Computed values

PBE+U gives Pt7Sc2Eu2Si2 (space group Pbam, no. 55) a max. atomic spin moment ms of 6.680 Bohr magnetons.

r2SCAN gives VNaO2S (space group P4/mmm, no. 123) (on the lattice of NaTaO2S) a max. atomic spin moment ms of 0.228 Bohr magnetons.

revPBE gives a sheet of Mn2SbPSe6 a max. atomic spin moment ms of 3.707 Bohr magnetons.

PBEsol predicts that NiFe3P (space group Pm-3m, no. 221) has a max. atomic spin moment ms of 2.068 Bohr magnetons.

RPBE predicts that a 2D slab of VCoS2Br2 (+2.25% biaxial strain in its plane) has a max. atomic spin moment ms of 1.642 Bohr magnetons.

HSE06 gives MnTe (space group F-43m, no. 216) (at 3 GPa) a max. atomic spin moment ms of 4.527 Bohr magnetons. Experimentally, MnTe (hexagonal NiAs type, P63/mmc) at ambient pressure has an ordered moment of 4.8 μB (for Mn, neutron diffraction).

LDA gives SnMnO4 (space group Cmmm, no. 65) a max. atomic spin moment ms of 2.663 Bohr magnetons.

r²SCAN0 gives MnS (space group Cmc21, no. 36) (on the lattice of MnSe) a max. atomic spin moment ms of 4.525 Bohr magnetons. Experimentally, unstrained MnS (α, Fm-3m) has an ordered moment of 5 μB (for Mn, 4.2 K).

PBE+U gives K4V2O7 (space group C2/m) a max. atomic spin moment ms of 0.000 Bohr magnetons.

r2SCAN predicts that ZnMn2Rb3F9 (space group P63/mmc, no. 194) has a max. atomic spin moment ms of 4.600 Bohr magnetons.

optB86b-vdW gives MnBiO3 (space group R3, no. 146) (remark: not the ground state) a max. atomic spin moment ms of 4.146 Bohr magnetons. Experiment gives MnBiO3 (monoclinic perovskite, C2) an ordered moment of 3.2 μB (for Mn, 20 K, neutron powder diffraction).

PBE predicts that AgCrSi (space group Pnma, no. 62) has a max. atomic spin moment ms of 3.010 Bohr magnetons.

LDA predicts that CrLiS2 (space group C2/m, no. 12) has a max. atomic spin moment ms of 2.540 Bohr magnetons. Experiment gives CrLiS2 (P-3m1) an ordered moment of 2.26 μB (powder, for Cr, neutron diffraction).

LDA gives AsMnSe3 (space group C2/m) a max. atomic spin moment ms of 2.514 Bohr magnetons.

r2SCAN predicts that V2InLiO7 (space group C2, no. 5) has a max. atomic spin moment ms of 0.000 Bohr magnetons.

PBE+U predicts that MnTl4F7 (space group I-4m2, no. 119) has a max. atomic spin moment ms of 3.870 Bohr magnetons.

r2SCAN gives Ni2Te3O9 (space group P63/m, no. 176) a max. atomic spin moment ms of 1.270 Bohr magnetons.

r2SCAN gives NiFeIn2O6 (space group C2/c, no. 15) a max. atomic spin moment ms of 3.950 Bohr magnetons.

PBE+U predicts that CoAuO3 (space group Cmcm, no. 63) has a max. atomic spin moment ms of 2.720 Bohr magnetons.

r2SCAN gives BiCo2NO6 (space group Cmcm, no. 63) a max. atomic spin moment ms of 2.630 Bohr magnetons.

PBE predicts that LiFeC2O6 (space group R32) (-1.5% uniaxial strain along [0001]) has a max. atomic spin moment ms of 4.024 Bohr magnetons, an E_strain of 1.052 meV per atom and an applied uniaxial stress (σ > 0 for tension) of -1.806 GPa.

PBE gives Ni3MgC2 (space group P6422, no. 181) a max. atomic spin moment ms of 0.000 Bohr magnetons.

PBEsol predicts that CrNaSe2 (space group R-3m, no. 166) (+4.5% shear strain between [0001] and [1-100]) has a max. atomic spin moment ms of 2.793 Bohr magnetons, an E_strain of 3.717 meV per atom and a shear stress of 1.351 GPa. Experimentally, unstrained CrNaSe2 (R-3m) has an ordered moment of 2.3 μB (for Cr, neutron diffraction).

PBE+U predicts that MnCs2I6O18 (space group R-3, no. 148) has a max. atomic spin moment ms of 3.160 Bohr magnetons.

r2SCAN predicts that AlFe2Mn (space group I4/mmm, no. 139) has a max. atomic spin moment ms of 3.353 Bohr magnetons.

PBE predicts that EuCd2Sb2 (space group P-3m1) (at 6 GPa) has a max. atomic spin moment ms of 6.803 Bohr magnetons.

r2SCAN predicts that V3Li4SbO8 (space group C2/m, no. 12) has a max. atomic spin moment ms of 1.950 Bohr magnetons.

PBE+U predicts that Co2LiNaO3 (space group P212121, no. 19) has a max. atomic spin moment ms of 2.590 Bohr magnetons.

PBE+U gives Sr3MnSb2O9 (space group P63/mmc) a max. atomic spin moment ms of 4.560 Bohr magnetons.

SCAN predicts that Cr2Se3 (space group R-3, no. 148) (+2.25% uniaxial strain along [0001]) has a max. atomic spin moment ms of 2.881 Bohr magnetons. Experiment gives unstrained Cr2Se3 (R-3) an ordered moment of 2.6 μB (for Cr, 6.5 K, quoted from the magnetic structure study of Adachi et al.).

PBE+U predicts that MnCs3F5 (space group P4/mbm, no. 127) has a max. atomic spin moment ms of 4.610 Bohr magnetons.

revTPSS gives MnCr2S4 (space group C2/m) (-1.2% uniaxial strain along [010]) a max. atomic spin moment ms of 3.808 Bohr magnetons. In the lab, unstrained MnCr2S4 (Fd-3m) shows an ordered moment of 4.7 μB (powder, for Mn, 4.2 K, neutron diffraction).